{"compound": "ScInS2", "space_group": "P6_3/mmc, no. 194", "method": "DD-r²SCANH+SOC", "theoretical smallest direct gap [eV]": 2.315}
{"compound": "ZrS2O6", "space_group": "P-3m1, no. 164", "method": "HSE06+D3(BJ)", "theoretical smallest direct gap [eV]": 5.333, "median energy of the optical transitions [eV]": 9.936}
{"compound": "Ca4SbBr5", "space_group": "C2/m, no. 12", "system": "ε_[010] = -1.5%, uniaxial", "method": "HSE06", "theoretical smallest direct gap [eV]": 2.035, "hole mass (harmonic mean over directions) [m_e]": 0.529, "energy relative to the unstrained cell [meV/atom]": 0.970, "uniaxial stress, positive in tension [GPa]": -0.613}
{"compound": "ordered Cd0.8Hg0.2Se0.4Te0.6", "space_group": "R3m, no. 160", "system": "ε_[11-20] = +1.2%, uniaxial", "method": "HSE06", "theoretical smallest direct gap [eV]": 0.701, "energy relative to the unstrained cell [meV/atom]": 0.557, "uniaxial stress, positive in tension [GPa]": 0.520}
{"compound": "In6WO12", "space_group": "R-3, no. 148", "system": "(10-10)-plane biaxial strain: +2.4%, cell clamped out of plane", "method": "HSE06", "theoretical smallest direct gap [eV]": 3.412, "mean in-plane stress, positive in tension [GPa]": 8.646}
{"compound": "PoBiBr", "space_group": "P3m1, no. 156", "system": "ε_[11-20] = +2%, uniaxial", "method": "optB88-vdW", "theoretical smallest direct gap [eV]": 0.629}
{"compound": "YLuLa2O6", "space_group": "P-3m1, no. 164", "method": "PBEsol", "theoretical smallest direct gap [eV]": 2.070}
{"compound": "Sr2YBiO2Te3", "space_group": "Cm, no. 8", "system": "biaxial ε∥ = -1.2%, (001) plane", "method": "PBEsol", "theoretical smallest direct gap [eV]": 1.617}
{"compound": "Rb2CaMgAs2", "space_group": "P-4m2, no. 115", "method": "DD-RSH-CAM", "theoretical smallest direct gap [eV]": 2.067}
{"compound": "PdPtSn2S6", "space_group": "Cm, no. 8", "method": "optB88-vdW", "theoretical smallest direct gap [eV]": 1.307}
{"compound": "Cs4Au2AsP", "space_group": "Amm2", "system": "-1.6% uniaxial strain along [100]", "method": "M06", "theoretical smallest direct gap [eV]": 2.120}
{"compound": "Be4FeSi", "space_group": "F-43m, no. 216", "method": "HSE06", "theoretical smallest direct gap [eV]": 1.433}
{"compound": "Y3ScO6", "space_group": "R-3, no. 148", "system": "ε_[0001] = +1.5%, uniaxial", "method": "r2SCAN", "theoretical smallest direct gap [eV]": 5.099}
{"compound": "Li2CdGeS4", "space_group": "I-42m, no. 121", "method": "vdW-DF3-opt2", "theoretical smallest direct gap [eV]": 2.091, "measured": "Li2CdGeS4 (Pmn21): band gap 3.1 eV (powder, diffuse reflectance)"}
{"compound": "InF3", "space_group": "Pm-3m", "method": "PBE0", "theoretical smallest direct gap [eV]": 7.579, "measured": "InF3 (R-3c): band gap 8.2 eV"}
{"compound": "HfGeSi2O8", "space_group": "I-4m2, no. 119", "method": "HSE06", "theoretical smallest direct gap [eV]": 3.288}
{"compound": "cesium hexafluorobromate(V)", "space_group": "R-3m, no. 166", "system": "ε_[0001] = +3%, uniaxial", "method": "DD-PBE0", "theoretical smallest direct gap [eV]": 7.748}
{"compound": "Ge2Te5", "space_group": "C2/m, no. 12", "system": "+1.8% shear, axes [100] and [010]", "method": "HSE06", "theoretical smallest direct gap [eV]": 0.730, "energy relative to the unstrained cell [meV/atom]": 0.086, "shear stress [GPa]": 0.235}
{"compound": "C26H12Se8", "space_group": "P-1, no. 2", "method": "HSE06+D3(BJ)", "theoretical smallest direct gap [eV]": 2.478}
{"compound": "C4H12Br6O4Ta2", "space_group": "P-1", "method": "LDA", "theoretical smallest direct gap [eV]": 2.445}
{"compound": "Sr2AsI", "space_group": "R-3m, no. 166", "method": "PBEsol", "theoretical smallest direct gap [eV]": 1.472}
{"compound": "zinc(II) chloride", "system": "two-dimensional crystal, biaxially strained in plane by -0.75%", "method": "HSEsol", "theoretical smallest direct gap [eV]": 6.235}
{"compound": "SbSe2", "space_group": "C2/m, no. 12", "system": "biaxial ε∥ = -2%, (001) plane", "method": "HSE06+D3", "theoretical smallest direct gap [eV]": 1.460, "energy relative to the unstrained cell [meV/atom]": 6.079, "mean in-plane stress, positive in tension [GPa]": -1.714}
{"compound": "orthorhombic tungstia", "space_group": "Pbcn, no. 60", "system": "ε_[001] = +3.6%, uniaxial", "method": "PBEsol0", "theoretical smallest direct gap [eV]": 3.456, "measured": "unstrained WO3 (P21/c): smallest direct gap 3.5 eV (direct optical gap, photoelectrochemical)"}
{"compound": "Sr3MgFe2O9", "space_group": "P-3m1", "system": "-4.5% biaxial strain in the (0001) plane", "method": "r2SCAN", "theoretical smallest direct gap [eV]": 1.010}
{"compound": "Pb2SnZnS4", "space_group": "Pm, no. 6", "method": "LDA", "theoretical smallest direct gap [eV]": 1.604}
{"compound": "NaInO2", "space_group": "R-3m", "system": "-2.4% uniaxial strain along [1-100], other dimensions held", "method": "PBEsol+D3", "theoretical smallest direct gap [eV]": 2.165, "measured": "unstrained NaInO2 (rhombohedral delafossite, R-3m): band gap 3.9 eV (powder, diffuse reflectance spectroscopy)"}
{"compound": "lanthanum yttriate", "space_group": "P-6m2, no. 187", "method": "PBEsol", "theoretical smallest direct gap [eV]": 2.091}
{"compound": "ordered MgS0.25Se0.75", "space_group": "Amm2, no. 38", "method": "PBEsol", "theoretical smallest direct gap [eV]": 2.542}
{"compound": "NaBaTiBiO6", "space_group": "F-43m, no. 216", "system": "biaxial ε∥ = +0.5%, (001) plane", "method": "GW (G0W0 from PBE)", "theoretical smallest direct gap [eV]": 2.378}
{"compound": "Ag3P11", "space_group": "Cm", "system": "-2% biaxial strain in the (100) plane", "method": "HSE06", "theoretical smallest direct gap [eV]": 1.806, "median energy of the optical transitions [eV]": 4.765}
{"compound": "BaSiN2", "space_group": "I-42d, no. 122", "method": "PBEsol", "theoretical smallest direct gap [eV]": 2.439, "measured": "BaSiN2 (Cmce): optical gap 4.1 eV (roughly, at an unstated temperature)"}